CsRbK2OI2 (space group I4mm); HSE06; calculated E_gap 2.57 eV
La2GeSi3 (space group Imm2); r²SCAN; calculated E_gap 0.00 eV
post-perovskite calcium iridate; HSE06; calculated E_gap 0.72 eV [measured: band gap 0.34 eV (post-perovskite, resistivity)]
silver chromium fluoride AgCrF6 (space group P-1); HSE06; calculated E_gap 2.46 eV
C11H9CuIN3O (space group P-1); HSE06; calculated E_gap 2.67 eV
intermetallic La2Ir3Ga5 (space group Ibam); r²SCAN; calculated E_gap 0.00 eV
CaB3O4(OH)3·H2O (space group P21/c); HSE06; calculated E_gap 7.61 eV
intermetallic MgZr2Ta (space group Cmmm); r²SCAN; calculated E_gap 0.00 eV
lithium strontium silicide LiSrSi2 (space group Pnma); HSE06; calculated E_gap 0.00 eV
potassium lithium uranium selenide KLiUSe3 (space group Cmcm); HSE06; calculated E_gap 2.09 eV
yttrium scandium selenide Y2ScSe3 (space group Immm); r²SCAN; calculated E_gap 0.00 eV
Co(BF4)2 (space group C2/c); HSE06; calculated E_gap 5.50 eV